formula & space group & system & functional & remark & result & experiment \\
\hline
Mo2Co4PtGeSi4 & I4mm & - & MS1 & - & DOS within ~0.4 eV of EF 0.518 states/eV per atom; spin polarisation near the Fermi level 13.08 %; maximum site-projected spin moment 0.893 μB & - \\
SnBe₂SiP₄ & I4̄, no. 82 & - & MS0 & - & calculated energy band gap 1.50 eV & - \\
MgZn₅S₆ (magnesium zinc sulfide) & C222, no. 21 & -2% axial strain in the [001] direction & DFT-HSE06 & - & strong-absorption onset (α = 10 μm⁻¹) 4.838 eV; reflectance at 589 nm 15.56 %; optical constant n at 589 nm 2.303; Im(ñ) at 589 nm 0.000; optical constant n at 193 nm 3.157; Im(ñ) at 193 nm 0.831 & - \\
Sr2BiPO6 & Cmc21 & on the lattice of Ca2BiPO6 & DFT-PBEsol & - & calculated energy band gap 3.37 eV & - \\
Mn5Si2Al & I4/mmm & on the lattice of Mn5Ga2Al & DFT-PBEsol & - & calculated energy band gap 0.00 eV & - \\
Zn₄CdS₂Se₃ & Imm2, no. 44 & (100) biaxial strain, ε = -3% & DFT-HSE06 & - & CBM effective mass 0.16 mₑ & - \\
SnCd₃Te₃S & Cm, no. 8 & - & DFT-PBEsol & - & hole effective mass mh* harmonically averaged over directions 0.365 mₑ & - \\
C₂H₆N₁₀O₂ & P1̄, no. 2 & (001) biaxial strain, ε = -2% & TASK & doubtful & hole effective mass mh* harmonically averaged over directions 4.748 mₑ & - \\
Zr8OsRu & P-1 & - & DFT-r2SCAN & - & maximum distance from Os to its first-shell neighbors 2.830 Å & - \\
Y₄GeBiSe₂ & Imma, no. 74 & Imma-ordered, unlike-pair fraction 62% & GAM & doubtful: it includes the strain energy of another functional's geometry & E − E(P2/m ordering) 17.03 meV atom⁻¹ & - \\
Rb3CrSe4 & I-43m & - & DFT-PBEsol & - & DOS within ~0.2 eV of EF 0.520 states/eV per atom; spin polarisation near the Fermi level 99.99 %; maximum site-projected spin moment 1.115 μB & - \\
Cu₃Mg intermetallic & Pm3̄m, no. 221 & in the unit cell of Cu₃Ag & DFT-PBEsol & - & DOS within ~0.2 eV of EF 0.309 states/eV per atom; G_VRH 46.88 GPa; polycrystalline Young's modulus (Hill) 123.9 GPa; single-crystal elastic constant C11 146.8 GPa; single-crystal elastic constant C12 100.3 GPa; single-crystal elastic constant C44 74.72 GPa & - \\
Hf₂SiGe₃ & C2, no. 5 & - & PET-OMAD-S (machine-learned potential) & - & minimum optical phonon frequency ω_min at the Γ point (imaginary modes negative) 94.92 cm^-1 & - \\
Pt₅Au intermetallic & P4/mmm, no. 123 & - & DFT-r2SCAN & - & compression modulus 244 GPa & - \\
IrRh6In & P4/mmm & +3% uniaxial strain along [001] & r2SCAN+SOC & - & DOS within ~0.2 eV of EF 0.883 states/eV per atom; strain energy Es 9.827 meV atom⁻¹; axial stress under uniaxial loading (tensile positive) 7.163 GPa & - \\
SrCaIrRh₃ intermetallic & R3m, no. 160 & (112̄0) biaxial strain, ε = +1% & DFT-r2SCAN & - & DOS within ~0.2 eV of EF 0.982 states/eV per atom; strain energy Es 2.569 meV atom⁻¹; mean in-plane stress (negative in compression) 2.185 GPa & - \\
Nb2RuIrO8 & Imm2 & - & DFT-HSE06 & - & maximum site-projected spin moment 0.808 μB & - \\
Ti₃Mo₄ intermetallic & I4/mmm, no. 139 & in the unit cell of V₃Mo₄ & DFT-r2SCAN & - & DOS within ~0.2 eV of EF 1.210 states/eV per atom & - \\
calcium arsenide & P6₃/mmc, no. 194 & - & DFT-PBEsol & - & single-crystal elastic constant C13 22.05 GPa; single-crystal elastic constant C33 57.52 GPa; single-crystal elastic constant C44 17.39 GPa; median energy of optical transitions 3.694 eV; Poisson's ratio (Voigt–Reuss–Hill average) 0.320; longitudinal wave speed cL in a polycrystal 4.574 km/s & - \\
ScNiO₃ (scandium nickel oxide) & Pnma, no. 62 & ferromagnetic (010) planes stacked antiferromagnetically & DFT-PBEsol & - & mean atomic volume 9.4 Å3/atom & - \\
AlGa₃Sn₄Se₄ (aluminum gallium tin selenide) & Pm, no. 6 & - & rVV10 & - & DOS within ~0.4 eV of EF 0.269 states/eV per atom & - \\
VFeAs₂O₈F₂ & P1̄, no. 2 & - & DFT-PBEsol & - & calculated density 3.988 g cm⁻³; mean nearest-neighbour distance 1.757 Å; a-axis lattice constant 5.155 Å; unit-cell edge length b 5.307 Å; lattice parameter c 7.375 Å; average distance from the As site to its 4 nearest neighbors 1.720 Å & - \\
monteponite (cadmium oxide) & - & (001) biaxial strain, ε = -0.8% & optB88-vdW & - & DOS within ~0.2 eV of EF 0.195 states/eV per atom; average electron speed at the Fermi level 2.166 10⁵ m/s & - \\
Li4IrO4 & I4/m & - & DFT (LDA) & not the ground state; doubtful: it includes the strain energy of another functional's geometry & enthalpy of formation -1.71 eV/atom & - \\
RhPb₂ intermetallic & Fm3̄m, no. 225 & - & RPA@r2SCAN & - & enthalpy of formation -0.06 eV/atom & - \\
ScPt₅Sb (scandium platinum antimonide) & P4/mmm, no. 123 & - & PET-OMat-S (machine-learned potential) & - & mean atomic volume 17.7 Å3/atom & - \\
RhCo₃Ni₂Al₆ intermetallic & I4/mmm, no. 139 & - & DFT-PBEsol & - & DOS within ~0.4 eV of EF 0.536 states/eV per atom; spin polarisation near the Fermi level -0.41 %; G_VRH 77.04 GPa; polycrystalline Young's modulus (Hill) 203.2 GPa; single-crystal elastic constant C11 331.4 GPa; single-crystal elastic constant C12 64.02 GPa & - \\
Ni₂Cu₃Pt₃Al₂ intermetallic & Pm, no. 6 & in the unit cell of Ni₂Cu₃Ag₃Al₂ & DFT-PBEsol & - & net spin moment 0.08 μ_B/atom & - \\
Mg₅PdIn intermetallic & P4/mmm, no. 123 & - & rSCAN & - & mean atomic volume 21.0 Å3/atom & - \\
tin dioxide & P3̄m1, no. 164 & - & r2SCAN+D3(BJ) & - & mean atomic volume 13.3 Å3/atom & SnO2 (P42/mnm): volume = 11.91 Å³/atom (diffraction) \\
Au₈Ag₂InGa intermetallic & P2/m, no. 10 & - & DFT-HSE06 & doubtful: it includes the strain energy of another functional's geometry & E − E(C2/m ordering) -0.923 meV atom⁻¹ & - \\
FeIr₂Zn intermetallic & P4/mmm, no. 123 & (001) biaxial strain, ε = +1% & r2SCAN+SOC & - & net spin moment 0.00 μ_B/atom & - \\